| formula | symmetry | theory | remark | cell volume per atom [Å³/atom] | measured |
|---|---|---|---|---|---|
| KAgSe | P4/nmm | r2SCAN | - | 26.1 | volume = 25.84 Å³/atom (diffraction) |
| CN | Pnnm | r2SCAN | - | 6.1 | - |
| Mo3MnAl2C2 | Cm | r2SCAN | - | 12.8 | - |
| GaAl3As2SbP | Pm | PET-OMAD-S+D3(BJ) (machine-learned potential) | - | 22.9 | - |
| Nb7Rh6 | R-3m | PBEsol | - | 15.8 | - |
| Mg2Zn2SSeTe2 | P-4 | r2SCAN | - | 26.5 | - |
| BaAg2Ga3 | P6/mmm | HSE12s | - | 21.9 | - |
| MnFeAu4Pd3 | Cm | r2SCAN | - | 15.8 | - |
| BeZn3Se2S2 | Cmm2 | PET-MAD-S 1.6 (machine-learned potential) | - | 19.7 | - |
| NpSb2 | Cmce | PBEsol | - | 25.8 | - |
| AmP | Fm-3m | PBEsol | - | 22.3 | volume = 23.29 Å³/atom (diffraction) |
| VW3Co4Ge4 | Pm | HSE06 | - | 12.9 | - |
| Mg5Ni | P4/mmm | r2SCAN | - | 19.4 | - |
| Ca6PdBi2 | P-62m | PET-OMat-S (machine-learned potential) | - | 31.7 | - |
| Nb2O5 | C2/m | OFR2 | doubtful: it relaxed to a cell whose proportions differ from the given one's by over 8% | 17.0 | Nb2O5 (C2/c): volume = 11.91 Å³/atom (diffraction) |
| LaPdIn4 | Cmcm | PET-OMat-S (machine-learned potential) | - | 24.7 | - |
| AlInGa6Te6S2 | Cm | HSE06+D3 | - | 29.3 | - |
| ZrTa2Nb3 | P4/mmm | r2SCAN | - | 18.8 | - |
| Pt2TeSe | P-6m2 | PBEsol | - | 19.9 | - |
| Sn5Se5S | C2/m | PBEsol | - | 26.2 | - |
| BaZn2Al | R3m | vdW-DF-cx | - | 24.1 | - |
| Ni3Fe4Cu | Cmmm | PET-OMat-S (machine-learned potential) | - | 11.3 | - |
| Sr2FeRuO6 | Fm-3m | r2SCAN | - | 12.1 | - |
| cubic perovskite BaTiO3 | - | rigid-ion Morse (force field) | - | 12.8 | volume = 13.61 Å³/atom (diffraction) |
| SnTe | P63/mmc | r2SCAN | - | 32.9 | SnTe (Fm-3m): volume = 31.55 Å³/atom (diffraction) |
| Mg3ZnCd2Se3Te3 | Cm | PBEsol | - | 29.2 | - |
| BeZnGe2As4 | I-4 | r2SCAN | - | 21.1 | - |
| SrN | C2/m | SevenNet-0 (machine-learned potential) | - | 21.9 | - |
| Y4RhNi | C2/c | PBEsol | - | 23.9 | - |
| Hf3AlN | Cmcm | HSE06 | - | 16.7 | - |
| HfZrTi2S4Se4 | C2/m | rev-vdW-DF2 | - | 22.1 | - |
| CdHgSe2 | Cm | WC | - | 28.2 | - |